DFT results

Within DD-PBE0, hexachlorobenzene (C<sub>6</sub>Cl<sub>6</sub>) (+1% (100) biaxial strain, out-of-plane dimension fixed) is found to have a calculated min. direct gap of 6.178 eV. Within HSEsol, Cd<sub>6</sub>S<sub>2</sub>SeTe<sub>3</sub> in P3m1, #156 ((10-10) in-plane biaxial strain of -2.4%) is found to have a calculated min. direct gap of 0.691 eV. Within HSE06, SiO2 in I41/amd is found to have a calculated min. direct gap of 7.478 eV. As measured, SiO2 (P42/mnm) has an optical gap of 8.75 eV (single crystal, 290 K, optical absorption threshold). LiFeO<sub>3</sub> in R-3, #148 was studied in HSE12, where its calculated min. direct gap equals 2.963 eV and its largest atomic spin magnetic moment equals 2.920 μB. Within LAK, BaMn<sub>2</sub>O<sub>8</sub> in P-3m1, #164 is found to have a calculated min. direct gap of 1.979 eV. SnH<sub>2</sub>F<sub>2</sub> in C2/c, #15 (P = 1 GPa) was studied in HSE06+D3 (remark: doubtful: it relaxed to a cell whose proportions differ from the given one's by over 8%), where its calculated min. direct gap equals 7.243 eV and its orientationally averaged effective hole mass (harmonic average) equals 1.329 m₀. NaInTiF6 in P312 was studied in DD-r²SCANH, where its calculated min. direct gap equals 5.053 eV. MgSiO3 post-perovskite in Cmcm (-3% biaxial strain in the (001) plane) was studied in DD-r²SCANH, where its calculated min. direct gap equals 9.612 eV and its median energy of optical excitations equals 18.31 eV. Experiment gives unstrained MgSiO3 (enstatite, Pbca) a band gap of 8.8 eV (300 K, normal-incidence specular reflectance). ordered RbTe<sub>0.75</sub>Se<sub>0.25</sub> in Pm, #6 was studied in HSE06, where its calculated min. direct gap equals 1.768 eV and its orientationally averaged effective hole mass (harmonic average) equals 0.678 m₀. Within LDA, SrBPO<sub>5</sub> in P3<sub>2</sub>21, #154 (cell parameters taken from BaBPO<sub>5</sub>) is found to have a calculated min. direct gap of 5.012 eV. Within HSE06, CdTeMoO6 in P-421m (+3% uniaxial strain along [110]) is found to have a calculated min. direct gap of 4.378 eV. Experimentally, unstrained CdTeMoO6 (tetragonal, P-421m) has a band gap of 3.59 eV. Within mTASK, zircon-type LuVO<sub>4</sub> in I4<sub>1</sub>/amd, #141 (+3% (001) biaxial strain, out-of-plane dimension fixed) is found to have a calculated min. direct gap of 4.192 eV. Experimentally, unstrained LuVO4 (I41/amd) has a band gap of 3.8 eV (single crystal).